* SnPt2SSe5 (P3m1), (0001) plane strained biaxially by +2%: r²SCAN+D3(BJ) volume 22.4 Å^3/atom
* Mn2CuAl2Ga (I4/mmm): PET-OMat-S (machine-learned potential) volume 13.3 Å^3/atom
* NaS (Cmce): HSE (remark: doubtful: it relaxed to a cell whose proportions differ from the given one's by over 8%) volume 23.5 Å^3/atom; vs lab value: NaS (R-3m): volume 26.23 Å³/atom (diffraction)
* MoTlOF2 (P4/mmm), P4/mmm site ordering: PET-OMat-S (machine-learned potential) (remark: doubtful: it relaxed to a cell whose proportions differ from the given one's by over 8%) volume 15.9 Å^3/atom